DFT results

According to mBEEF, Heusler TiFe2Sn has a strong optical absorption onset E_onset at 10 μm⁻¹ of 1.423 eV, an optical reflectivity at a wavelength of 589 nm of 59.98 %, a refractive index at 589 nm of 6.046, a k (589 nm) of 3.283, a refractive index at 193 nm of 1.934 and a k (193 nm) of 1.944.
According to PBEsol+DMFT, Pb replacing Ni (Pb_Ni) in perovskite LaNiO3 [R-3c, #167] (1/8 substitution) has a highest long-lived on-site d-electron moment in the paramagnetic (PM) phase of 1.058 μ_B and a maximum short-time (τ = 0) d-shell moment of 1.516 μ_B.
According to hybrid DFT (HSE06), the (110) surface of Y5CuGa4 [P4/mmm] (7.4 Å film) has a vacuum work function of 3.56 eV.
At the DFT (r2SCAN) level, vanadium replacing Ge in monoclinic GeSi2O6 [C2/c, #15] (1/4 substitution) shows an a of 10.64 angstrom, a lattice constant b of 11.09 angstrom, a c-axis lattice parameter of 5.104 angstrom, an average nearest-neighbor distance at the 4-coordinate dopant site of 1.779 angstrom and a relative change in volume per atom of 1.543 %.
At the DFT (r2SCAN) level, neutral antisite Fe on the Ge sublattice (Fe_Ge) in tetragonal Fe6GeSi [P4/mmm, #123] (32-atom host supercell, chemical potentials taken from the elemental phases) (remark: doubtful: it includes the strain energy of another functional's geometry) shows a formation energy E_f of 0.68 eV.
According to DFT (r2SCAN), Ga replacing Pb (Ga_Pb) (next to 2 S, 1 Se and 3 Te) in rhombohedral Pb8S3SeTe4 [R-3m, #166] (1/16 substitution) has an a of 8.855 angstrom, a c-axis lattice parameter of 21.63 angstrom, an average nearest-neighbor distance at the 6-coordinate dopant site of 2.965 angstrom and a relative change in volume per atom of -0.899 %.
According to DFT (r2SCAN), monoclinic strontium scandium oxide Sr2Sc2O5(110) surface [C2/m, #12] (slab thickness = 7.7 Å) has an ionization potential (IP) of 4.01 eV.
According to DFT (PBEsol), tetragonal manganese phosphide Mn3P(100) surface [I-4, #82] (slab thickness = 8.8 Å) (remark: doubtful) has a total magnetic moment per atom of 0.42 Bohr magnetons per atom.
According to OFR2, a neutral vacant Zr site (Va_Zr) (14-fold site) in trigonal zirconium iridium telluride Zr6IrTe2 [P31m, #157] (27-atom host supercell, chemical potentials taken from the elemental phases) (remark: doubtful: it includes the strain energy of another functional's geometry) has a formation energy E_f of 2.68 eV.
According to HSEsol, orthorhombic Ga3NPAs [Imm2, #44] has a calculated smallest direct gap of 0.501 eV.
According to hybrid DFT (HSE06), neutral antisite As on the Rh sublattice (As_Rh) in rhombohedral calcium rhodium arsenide Ca2Rh3As [R-3m, #166] (24-atom host supercell, chemical potentials taken from the elemental phases) (remark: doubtful: it includes the strain energy of another functional's geometry) has a formation energy E_f of 0.01 eV.
According to hybrid DFT (HSE06), a (0001) surface slab of NbAu4 intermetallic (film thickness ~12 Å, {111}-oriented with respect to the parent cubic axes, Hg in place of the outermost Au) has a calculated bandgap energy of 0.00 eV.
According to WC, Be substituting for S (site 1 of 3) in Cu2C3S3 [P-1] (1 in 12) has a mean density of states in a window of roughly ±0.4 eV centred on EF of 0.177 states/eV per atom.
At the r²SCAN-L level, Ag replacing Cu (Ag_Cu) in cubic lutetium copper oxide LuCu6O8 [Fm-3m, #225] (x_Ag = 16.7%) shows a mean density of states in a window of roughly ±0.4 eV centred on EF of 0.453 states/eV per atom.
At the DD-RSH-CAM level, LiNb3O8 [Cm] shows a calculated widest band gap in the vicinity of the Fermi level of 5.014 eV and a calculated energy gap between occupied and unoccupied states of 5.014 eV. Experimentally, LiNb3O8 (P21/c) has a band gap of 3.89 eV (powder, optical absorption edge).
According to DFT (r2SCAN), the (10-10) surface plane of hexagonal Ti2TaZn6 intermetallic [P6/mmm, #191] (slab thickness = 12.6 Å) has an average nearest-neighbor distance of 2.570 angstrom, a separation of the film's two opposite outermost atomic planes of 10.79 angstrom and a shortest nearest-neighbor distance of 2.418 angstrom.
According to vdW-DF-cx, neutral antisite Ge on the Si sublattice (Ge_Si) (site 1 of 6) in monoclinic GeSi5 [C2, #5] (in the germanium-rich limit, using a cell of 48 atoms) (remark: doubtful: it includes the strain energy of another functional's geometry) has a formation energy E_f of 0.08 eV.
At the r²SCAN+SOC level, LiLaSn2 [Cmcm] shows a mean density of states in a window of roughly ±0.4 eV centred on EF of 0.275 states/eV per atom.
According to hybrid DFT (HSE06), the (110) surface plane of cubic RhPtNiGa intermetallic [F-43m, #216] (slab thickness = 4.2 Å) (remark: doubtful: the cells may be in different spin or electronic states, so their differences needn't come from the stated change) has a mean density of states in a window of roughly ±0.2 eV centred on EF of 0.276 states/eV per atom, a spin polarisation in the vicinity of the Fermi level of -14.59 % and a largest atomic spin magnetic moment of 1.352 μ_B.
At the DFT (r2SCAN) level, monoclinic barium platinum arsenide Ba6PtAs2(010) surface [C2/m, #12] (slab thickness = 6.9 Å) shows a mean density of states in a window of roughly ±0.2 eV centred on EF of 0.787 states/eV per atom.
At the DFT (r2SCAN) level, tetragonal MgLaGa2Al intermetallic [I-4m2, #119] shows an a of 4.358 angstrom, a c-axis lattice parameter of 11.26 angstrom, a ρ of 5.121 g/cm3, an average nearest-neighbor distance of 2.737 angstrom and a shortest nearest-neighbor distance of 2.496 angstrom.
At the LAK level, a neutral Sc-on-Ir antisite in Sc3Ir2NiSn3 [P31m] (27-atom cell) shows a mean density of states in a window of roughly ±0.4 eV centred on EF of 0.353 states/eV per atom.
At the r²SCAN+SOC level, tetragonal LaRhPF(101) surface [P4/nmm, #129] (slab thickness = 10.7 Å) shows a mean density of states in a window of roughly ±0.2 eV centred on EF of 0.294 states/eV per atom.
At the TM level, the (11-20) surface of BaPdAg2 [R-3m] (9.3 Å film) (remark: doubtful: it includes the strain energy of another functional's geometry) shows an E_surf of 0.96 J/m^2.
At the SCAN0 level, S substituting for O (site 3 of 4) in β-Sr2SiO4 [P21/c] (1 in 16) shows a calculated widest band gap in the vicinity of the Fermi level of 6.806 eV and a calculated energy gap between occupied and unoccupied states of 6.806 eV.
At the DFT (r2SCAN) level, Li replacing Pd (Li_Pd) in tetragonal iron cobalt palladium phosphide FeCoPd2P2 [P-4m2, #115] (1/8 substitution) shows a mean density of states in a window of roughly ±0.4 eV centred on EF of 0.504 states/eV per atom.
According to hybrid DFT (HSE06), orthorhombic Na3PS4 [Pmn2_1, #31] has a median of the energy distribution of optical transitions of 8.659 eV.
According to DFT (r2SCAN), the (100) surface plane of tetragonal VRh2Ga intermetallic [I4/mmm, #139] (slab thickness = 3.9 Å) has an average nearest-neighbor distance of 2.517 angstrom, a separation of the film's two opposite outermost atomic planes of 2.297 angstrom and a shortest nearest-neighbor distance of 2.467 angstrom.
According to r²SCAN+rVV10, orthorhombic nickel tin antimonide Ni3Sn2Sb(110) surface [Cmcm, #63] (slab thickness = 11.8 Å) has an E_surf of 1.54 J/m^2.
According to DFT (r2SCAN), BaMg2MnSe4 [P21/m] has a largest atomic spin magnetic moment of 4.222 μ_B.
At the hybrid DFT (HSE06) level, monoclinic W2Co3Pt4 intermetallic [C2/m, #12] (remark: doubtful: the cell isn't fully relaxed) shows a cell volume per atom of 14.1 Å3/atom.
According to hybrid DFT (HSE06), the (101) surface of Ta5W4Zn [P4/mmm] (6.3 Å film) has a mean density of states in a window of roughly ±0.2 eV centred on EF of 0.543 states/eV per atom.